r²SCAN+rVV10 run on tetragonal CdCuZr8 (P4/mmm, no. 123) finished: volume = 21 Å3/atom
PBE run on trigonal Br9Cs3Sc2 (P-3m1, no. 164) finished: volume = 37 Å3/atom
r²SCAN run on triclinic O6ThWZn (P-1, no. 2) finished: volume = 14 Å3/atom
PBE run on Li4Sm3Ge4 (Immm) finished: volume = 20 Å3/atom [experiment: volume = 19.51 Å³/atom (200 K, diffraction)]
r²SCAN+U+rVV10 run on Bi2MnGaO6 (P1) finished: volume = 12 Å3/atom
r²SCAN run on tetragonal AsCo4Mn2Sb (P4/mmm, no. 123) finished: volume = 13 Å3/atom
r²SCAN+rVV10 run on Th6O6Te5Cl2 (I4mm) finished: volume = 22 Å3/atom
PBE run on hexagonal S2W (P6_3/mmc, no. 194) finished: volume = 22 Å3/atom [experiment: S2W (R3m): volume = 17.74 Å³/atom (diffraction)]